Computed values

compound; space group; case; theory; remark; result; measured
FeCoNi2; F-43m; -; vdW-DF-C09; -; calculated Eg 0.00 eV; -
Hf2TiVN4; P2/m; -0.8% biaxial strain in the (001) plane; PBE; -; "length of lattice vector a 5.276 angstrom; lattice constant b 3.106 angstrom; cell parameter along the c axis 5.440 angstrom; D_calc 10.12 g/cm³; average nearest-neighbour interatomic distance 2.175 angstrom; minimum first-shell distance around Hf 2.211 angstrom"; -
In2Ga2S3Se; P3m1; -; PBE+D3(BJ); -; mh* (harmonic average over directions) 0.284 m₀; -
MgZn3Se4; Cm; -; MACE-MPA-0 (machine-learned potential); -; lowest q = 0 optical phonon frequency ν_opt (minus sign if imaginary) 50.81 cm-1; -
tetragonal molybdenum dioxide; -; rutile-type starting structure; PBE; -; maximum local spin moment 1.810 μ_B; -
Ti3GeO8; P3m1; -; PBE0; -; calculated Eg^dir 5.843 eV; -
CrOCl; -; sheet, +1.6% biaxial strain in its plane; RPBE+U; -; net magnetization 1.00 μ_B/atom; -
CoNi3Si8; P4/mmm; +3.38% shear deformation between [110] and [001]; LDA; -; "D(E) averaged from about 0.4 eV below to about 0.4 eV above EF 0.197 states/eV per atom; energy relative to the unstrained structure 5.082 meV/atom; shear stress component 3.867 GPa"; -
MgZnO2; P3m1; uniaxial [0001] strain of -3%, laterally clamped; SevenNet-l3i5 (machine-learned potential); without LO-TO splitting; ω_max(Γ) 536 cm-1; -
NaAsSe2; R-3m; on the lattice of AgAsSe2; HSE03; -; calculated Eg 1.09 eV; unstrained NaAsSe2 (gamma, monoclinic Pc): band gap 1.87 eV (powder, 300 K, diffuse reflectance)
TaWReP3; Cm; -; PET-OMAD-S (machine-learned potential); -; lowest q = 0 optical phonon frequency ν_opt (minus sign if imaginary) 105.5 cm-1; -
Hf5InN6; C2/m; -; MACE-MPA-0 (machine-learned potential); -; ΔHf -1.40 eV/atom; -
CrB-type CaSi; Cmcm; at 8 GPa; PBE; -; lowest q = 0 optical phonon frequency ν_opt (minus sign if imaginary) 167.6 cm-1; -
zinc-blende silver(I) chloride; -; uniaxial [110] strain of +3%, laterally clamped; PBE; -; "energy relative to the unstrained structure 2.581 meV/atom; axial stress under uniaxial loading (tensile positive) 1.123 GPa"; -
V2TaNbO8; C222; biaxially strained by -3% in the (001) plane; PBE; -; "length of lattice vector a 5.343 angstrom; lattice constant b 9.542 angstrom; cell parameter along the c axis 5.686 angstrom; D_calc 5.771 g/cm³; average nearest-neighbour interatomic distance 1.983 angstrom; minimum first-shell distance around O 1.978 angstrom"; -
Ag2AuSn; Pm; -; PBEsol; -; "D_calc 12.07 g/cm³; average nearest-neighbour interatomic distance 2.913 angstrom; length of lattice vector a 5.187 angstrom; lattice constant b 4.791 angstrom; cell parameter along the c axis 5.883 angstrom; lattice angle β of the conventional cell 90.62 deg"; -
KWO3; Pm-3m; -; r2SCAN; -; average volume per atom 12.1 Å3/atom; -
HfO2; Pca21; at 10 GPa; B3LYP; -; calculated Eg 6.61 eV; HfO2 (phase not stated) at ambient pressure: band gap 5.93 eV
alpha-CsCl; Pm-3m; -0.5% biaxial strain in the (111) plane; PBE0@PBE; -; calculated Eg 7.41 eV; unstrained CsCl (Pm-3m): band gap 8.1 eV
A15 V3As; -; -; LDA; without LO-TO splitting; ω_max(Γ) 310 cm-1; -
RhCuAl2; P4/mmm; -; PBEsol; -; lowest q = 0 optical phonon frequency ν_opt (minus sign if imaginary) 134.6 cm-1; -
Zn4SSeTe2; P3m1; -; r2SCAN; -; average volume per atom 24.8 Å3/atom; -
Sn3SiO8; R-3; biaxially strained by +1.5% in the (10-10) plane; rigid-ion Morse (force field); -; "energy relative to the unstrained structure 6.001 meV/atom; average in-plane normal stress (+ tensile, − compressive) 6.051 GPa"; -
ZrTi3O8; P2; at 10 GPa; PBEsol; without LO-TO splitting; ω_max(Γ) 827 cm-1; -